Calculated properties

* InAsSe3 (Cmc21): r2SCAN+rVV10 net moment 0.00 μB/atom
* LiMgBeAlTe₄ (I4̄): r2SCAN+rVV10 net moment 0.00 μB/atom
* Hf₃NbSi₄As₄ (C2/m): r2SCAN net moment 0.00 μB/atom
* SrO₂ (Immm): r2SCAN net moment 0.00 μB/atom
* KDyS2 (R-3m): HSE06 (remark: 4f moments left out) net moment 0.00 μB/atom
* Ni₃VW₂O₁₂ (P2/c): r2SCAN (remark: the magnetic order is undecided) net moment 0.06 μB/atom
* AgNiF6 (P-1): r2SCAN+U+rVV10 net moment 0.00 μB/atom
* BaSc6Ge2N4 (P4/mmm): r2SCAN net moment 0.00 μB/atom
* PbTeO3 (C2/c): r2SCAN net moment 0.00 μB/atom
* UFeAs (Pnma): r2SCAN (remark: the magnetic order is undecided) net moment 0.33 μB/atom
* ZnPdF₆ (R3̄): r2SCAN+rVV10 net moment 0.00 μB/atom
* ErCo₃B₂ (P6/mmm): r2SCAN (remark: 4f moments left out) net moment 0.05 μB/atom; vs experimental value: saturation moment per atom = 1.483 μB (magnetization at 4.2 K up to 7 T)